First-principles data

r2SCAN meta-GGA gives TcCu48Ge7 (space group Pmm2) a formation energy from the elements of 0.03 eV per atom. r2SCAN meta-GGA predicts that Fe7Ga3 (space group C2/m) has a density ρ of 8.06 g/cc, a formation energy ΔE_cp relative to the most competing phases of 18 meV/atom, an E_coh of 4.22 eV per atom and a density of states at the Fermi energy of 0.42 per eV per atom. r2SCAN+rVV10 gives the (01-11) face of Mg2Al2Si6C7O3 (space group P-3m1) (remark: may be polar) a surface energy of 3.14 J/m^2. r2SCAN meta-GGA predicts that LiZn5Ti12O30 (space group Cm) has a mean atomic volume of 11.4 Å^3/atom. r2SCAN+rVV10 predicts that the (101) surface of LiBi4S7 (space group P1) has a surface energy of 0.36 J/m^2. r2SCAN meta-GGA gives Hf3B5Bi (space group P-3m1) (spin polarization neglected) a mean atomic volume of 12.9 Å^3/atom. HSE06 hybrid DFT gives Mg38GeO40 (space group P1) a calculated band gap of 5.95 eV. Experiment gives Be2SiO4 (R-3) a volume of 8.85 Å³/atom (diffraction). HSE06 hybrid DFT predicts that Be2SiO4 (space group R-3) has a mean atomic volume of 8.8 Å^3/atom. HSE06, as a correction to r2SCAN+rVV10 gives the (110) face of ZnTeO4 (space group Pbcn) an ionization energy I from DFT-HSE06 of 8.38 eV and an electron affinity χ of the lowest-energy surface calculated with HSE06 of 5.89 eV. r2SCAN meta-GGA gives Cu18In9Ga8CmO36 (space group P-3m1) a density ρ of 6.52 g/cc, a formation energy ΔE_cp relative to the most competing phases of 74 meV/atom and an E_coh of 4.47 eV per atom. r2SCAN meta-GGA predicts that Zn5Ga16Ge3As24 (space group P2) has a bulk modulus B_0 of 71 GPa. r2SCAN meta-GGA predicts that Li4V2O7 (space group P2_12_12_1) has a formation energy from the elements of -2.49 eV per atom.